Benchmark for Nd7VO4Se8 (Pbam)

Volume: calculated: r²SCAN 22.92 Å³/atom | measured: 22.28 Å³/atom (diffraction)